Computed values

HSE run on AlGaInBAs₄ [I4̄, tetragonal] finished: calculated energy band gap = 1.65 eV
GGA-PBEsol run on AlPtRhTi [I4̄m2, tetragonal] finished: calculated energy band gap = 0.00 eV
r2SCAN+SOC run on stannite SnZnCu₂S₄ finished: calculated energy band gap = 0.32 eV
HSE run on ZnCdTi4O10 [Amm2] finished: calculated energy band gap = 4.79 eV
rVV10 run on 3R-MoSe2 [R3m] finished: calculated energy band gap = 0.79 eV; vs measured: MoSe2 (3-layer polytype, R3m): optical gap = 1.51 eV (nanostructure, 2 layers, photoluminescence)
LDA run on SrIrNiZn [R3m] finished: calculated energy band gap = 0.00 eV
r²SCAN run on Al₆P₂AsSb₃ [P3m1, trigonal], (112̄0) in-plane biaxial strain of -1.5% finished: calculated energy band gap = 0.50 eV
HSE run on MoTiCSi [Pmm2, orthorhombic] finished: calculated energy band gap = 0.00 eV
r2SCAN+D3(BJ) run on Ga₂AgLiS₄ [I4̄2m, tetragonal] finished: calculated energy band gap = 1.92 eV
HSE run on AlIn₂Cu₃O₆ [C2/m, monoclinic] finished: calculated energy band gap = 2.12 eV
r2SCAN+SOC run on Pt₂Nb [Immm, orthorhombic], +3% strain along [010], no Poisson relaxation finished: calculated energy band gap = 0.00 eV
HSE run on Pb3Sn3Se2Te4 [C2/m], +1.5% biaxial strain in the (010) plane finished: calculated energy band gap = 0.47 eV
vdW-DF2 run on rhombohedral TiBaO₃, under 15 GPa finished: calculated energy band gap = 1.88 eV; vs measured: TiBaO3 (perovskite, P4mm) at ambient pressure: band gap = 3.3 eV (approximate)
mBEEF run on CaSr₂Sb₂ [Cmc2₁, orthorhombic] finished: calculated energy band gap = 1.66 eV
HSE run on TlO₃Cl [R3m, rhombohedral] finished: calculated energy band gap = 5.66 eV
GGA-PBEsol run on GaZnHfMg [Pmmm, orthorhombic], (010) in-plane biaxial strain of +2.25% finished: calculated energy band gap = 0.00 eV
HSE run on Ni₂Cr [Cmcm, orthorhombic] finished: calculated energy band gap = 0.00 eV
HSE run on Ag2CoSiO4 [I-42m] (remark: doubtful) finished: calculated energy band gap = 1.39 eV
DD-r2SCANH+SOC run on YLiCl₄ [C2/m, monoclinic] finished: calculated energy band gap = 7.10 eV
optB86b-vdW run on ZrTaRu2 [P4/mmm] finished: calculated energy band gap = 0.00 eV
B1WC run on AlPS₄ [I4̄, tetragonal], (001) in-plane biaxial strain of +0.5% finished: calculated energy band gap = 3.53 eV
HSE run on rock salt PbSe [Fm3̄m, cubic], (110) in-plane biaxial strain of -2.4% finished: calculated energy band gap = 0.44 eV; vs measured: unstrained PbSe (Fm-3m): band gap = 0.27 eV (approximate)
HSE run on Al₅GaPAs₅ [P3m1, trigonal] finished: calculated energy band gap = 2.07 eV
PBEsol+D3(BJ) run on Zn₂CdS₂Se [I4̄m2, tetragonal], under 3 GPa finished: calculated energy band gap = 1.30 eV